Calculated properties

r2SCAN run on MgHgGe2P4 in I-4 finished: computed E_gap = 1.36 eV
r2SCAN run on rock-salt tin(II) sulfide finished: density = 5.102 g/cm3, ⟨d_NN⟩ = 2.906 Å, unit-cell parameter a = 5.812 Å, average of the 6 shortest interatomic distances from the Sn site = 2.906 Å [measured: a = 5.8 Å (diffraction); SnS (orthorhombic, Pnma): density 5.22 g/cm³ (298 K)]
r2SCAN run on CdHgOTe in P-4, +0.75% biaxial strain in the (001) plane finished: mean atomic volume = 24.7 Å^3/atom
HSE06+D3 run on triclinic C6H8N10O10 in P-1, (010) in-plane biaxial strain of +1.6%, no out-of-plane cell relaxation finished: computed E_gap = 3.61 eV
rSCAN run on RbMgSb in P4/nmm finished: computed E_gap = 1.47 eV
PBEsol run on Fe3IrN in Pm-3m finished: mean atomic volume = 10.7 Å^3/atom
HSE06 run on triclinic AsGeSb3SnZn2 in P1, pressure: 1.5 GPa (remark: doubtful) finished: computed E_gap = 0.53 eV
EAM (force field) run on trigonal CoCu2Pt2 in P-3m1, [0001] axis strained uniaxially by +2.4% finished: energy difference ΔE with respect to the unstrained lattice = 3.822 meV per atom, stress along the uniaxial loading direction (positive for tension) = 3.932 GPa
HSE06 run on monoclinic Cd5Mg3S7Te in Cm finished: computed E_gap = 2.38 eV
N12 run on orthorhombic Cd2CuHgTe4 in Pmm2 finished: computed E_gap = 0.00 eV
MS1 run on tetragonal CrCu2Pt9 in P4/mmm (remark: doubtful: it includes the strain energy of another functional's geometry) finished: E_f = -0.21 eV atom⁻¹
r2SCAN+SOC run on AgAlS2 in Pna21, +3% uniaxial strain along [001], other dimensions held finished: energy difference ΔE with respect to the unstrained lattice = 7.030 meV per atom, stress along the uniaxial loading direction (positive for tension) = 3.484 GPa